Calculations on KTlTe₂ (potassium thallium telluride) (space group I4/mcm) with DFT (PBEsol) yield an elastic constant C44 of 5.76 GPa, a Poisson's ratio νH in the Hill approximation of 0.293, a vL (polycrystal) of 2.221 km/s, a transverse acoustic velocity vT in polycrystalline form of 1.203 km/s and an elastic Debye temperature θD of 123.9 K.

With HSE06 hybrid DFT, we obtain for the Mo-Ir compound Mo₃Ir (space group Pm3̄n) (at 5 GPa) a min. optical phonon freq. at Γ (imag. as negative) of 82.83 cm^-1.

In the lab, SiPt (Pnma) shows a volume of 14.79 Å³/atom (diffraction). Calculations on SiPt (space group Pm3̄m) with PET-OMat-S (machine-learned potential) yield a volume per atom of 15 Å³ per atom.

With r2SCAN meta-GGA, we obtain for the Ni-Al compound Ni₂Al (space group I4/mmm) (using the Pt₂Al cell parameters) a min. optical phonon freq. at Γ (imag. as negative) of 90.32 cm^-1, a phonon contribution to the basal-plane electrical resistivity at 300 K of 15.68 μΩ cm, a ρc (phonon-limited, 300 K) of 17.40 μΩ cm, a λe-ph of 0.333 and a mean free path of electrons at 300 K of 6.088 nm.

Calculations on SrLaAg₂Ge₂ (strontium lanthanum silver germanide) (space group P3̄m1) with SevenNet-l3i5 (machine-learned potential) yield a bulk modulus B0 of 52 GPa.

Calculations on PdCu (space group C2/m) with r2SCAN meta-GGA yield a min. optical phonon freq. at Γ (imag. as negative) of 82.39 cm^-1.

With PET-OMAD-S (machine-learned potential), we obtain for TaNiCuAl (space group F-43m) (remark: without LO-TO splitting) a highest optical phonon frequency at Γ of 286 cm^-1.

With DFT (PBEsol), we obtain for Sn₃CdZn₂O₆ (tin cadmium zinc oxide) (space group P3m1) a volume per atom of 16 Å³ per atom.

With HSE06 hybrid DFT, we obtain for HfSnGe2O8 (space group Cm) a min. optical phonon freq. at Γ (imag. as negative) of 90.96 cm^-1.

Calculations on Zn₂Ni₃Si (zinc nickel silicide) (space group R3̄m) with mBEEF yield an average DOS within approximately ±0.2 eV of the Fermi level of 0.330 states/eV per atom.

With optB88-vdW, we obtain for Y2Pt3Si (space group R-3m) an average DOS within approximately ±0.2 eV of the Fermi level of 0.413 states/eV per atom.

With r²SCAN+D4, we obtain for LaCuSi (space group I-4m2) an average DOS within approximately ±0.2 eV of the Fermi level of 0.619 states/eV per atom.